First-principles data

orthorhombic RuB2, (100) face, slab thickness = 8.6 Å by r2SCAN -> mean NN distance 1.886 Å, slab thickness d between the centres of the outermost atoms 7.002 Å, separation of the closest pair of atoms 1.708 Å
hexagonal PtSc6S2 (P-62m, #189) by SevenNet-0 (machine-learned potential) -> average volume per atom 18.7 Å3/atom
trigonal Sc2S3 (P-3m1, #164) by evGW0@r2SCAN -> calculated direct gap Eg,dir 4.222 eV [experiment: Sc2S3 (Fddd): band gap 2.53 eV (powder, diffuse reflection spectroscopy)]
CuSO4, neutral Cu vacancy in a sheet, 24-atom cell, from the pure elements by MACE-MPA-0 (machine-learned potential) -> formation energy 1.92 eV
MgNi4Ga3 (R-3m) by HISS -> calculated band gap 0.00 eV
trigonal Ti3S4Se2 (P3m1, #156), point defect Te(Se) (site 2 of 2), 1-in-8 replacement by vdW-DF-cx -> DOS near EF (about ±0.4 eV) 0.309 states/eV per atom
tetragonal EuC2 (I4/mmm, #139), neutral point defect O(i), 24-atom supercell, C-rich conditions by r2SCAN -> formation energy -1.99 eV
orthorhombic MnO2 (Pnnm, #58), neutral point defect V(Mn), 24-atom supercell, O-rich conditions by BEEF-vdW (remark: doubtful: it includes the strain energy of another functional's geometry) -> formation energy 2.59 eV